First-principles data

Q: What does AM05 give for AgCu2Ru (#119)?
A: The net moment is 0.1 μB/atom.

Task: estimate the PET-OMat-S (machine-learned potential) result for SeZn (-1.6% uniaxial strain parallel to [001]).
Answer: energy relative to the unstrained cell 0.862 meV/atom and uniaxial stress, positive in tension -0.723 GPa

Task: estimate the DFT-r2SCAN result for Nb3Sb (Pm-3n) (-2.4% uniaxial strain along [001]) (remark: doubtful).
Answer: density of states within about 0.2 eV of the Fermi level 0.428 states/eV per atom

Q: What does PET-OMAD-S (machine-learned potential) give for CdHgSSe (#156)?
A: The bulk modulus is 54 GPa.

Task: estimate the DFT-PBEsol result for AgTi2 (#139) (ε_biax = +3% in the (001) plane).
Answer: resistivity times mean free path, ρλ (in the basal plane) 18.72 10⁻¹⁶ Ω m², resistivity times mean free path, ρλ (along c) 11.68 10⁻¹⁶ Ω m², energy relative to the unstrained cell 6.301 meV/atom and mean in-plane stress, positive in tension 2.439 GPa

Q: What does DFT-PBE give for Rh?
A: The volume is 14 Å³/atom.
When Rh (Fm-3m) is measured, the volume is 13.75 Å³/atom (diffraction).

Q: What does DFT-r2SCAN give for NbSi2Zr (#166) (remark: without LO-TO splitting)?
A: The top optical phonon is 373 cm-1.

Q: What does DFT-r2SCAN give for AgCuSn2 (#164)?
A: The density of states within about 0.2 eV of the Fermi level is 0.332 states/eV per atom, the mean Fermi velocity is 10.72 10⁵ m/s, the shear modulus (Hill average) is 29.58 GPa, the Young's modulus (Hill average) is 78.45 GPa, the elastic constant C11 is 112.6 GPa and the elastic constant C12 is 65.17 GPa.

Q: What does DFT-r2SCAN give for AlRhTaTi (#99) (remark: without LO-TO splitting)?
A: The top optical phonon is 307 cm-1.

Q: What does PET-OMAD-S (machine-learned potential) give for zinc-blende BSb?
A: The shear modulus (Hill average) is 70.89 GPa, the Young's modulus (Hill average) is 171.7 GPa, the highest zone-centre vibration of the computed cell is 608.5 cm⁻¹, the Poisson's ratio (Hill average) is 0.211, the longitudinal speed of sound in a polycrystal is 5.597 km/s and the transverse speed of sound in a polycrystal is 3.387 km/s.

Task: estimate the DFT (LDA) result for CdS2Zn (#115).
Answer: transverse speed of sound in a polycrystal 2.333 km/s and elastic Debye temperature 281.9 K

Task: estimate the DFT-HSE06 result for alpha-LiMgN (#216).
Answer: theoretical band gap 3.5 eV
When LiMgN (alloy, Fm-3m) is measured, the band gap is 3.2 eV (photoacoustic spectroscopy).

Q: What does PBE0 give for NNaZn (#216)?
A: The theoretical smallest direct gap is 1.025 eV.

Task: estimate the DFT-r2SCAN result for InW3 (#225).
Answer: density 16.36 g/cm³, mean distance to the nearest neighbour 2.800 Å, lattice constant a 6.467 Å, mean distance from W to its 8 nearest neighbours 2.800 Å and mean distance from In to its 8 nearest neighbours 2.800 Å

Q: What does DFT-PBEsol give for AsGa2InP2 (#156)?
A: The lattice constant a is 4.001 Å, the lattice constant c is 9.827 Å, the density is 4.768 g/cm³ and the mean distance to the nearest neighbour is 2.413 Å.

Q: What does HSEsol give for otavite (CCdO3) (#167)?
A: The theoretical band gap is 4.6 eV.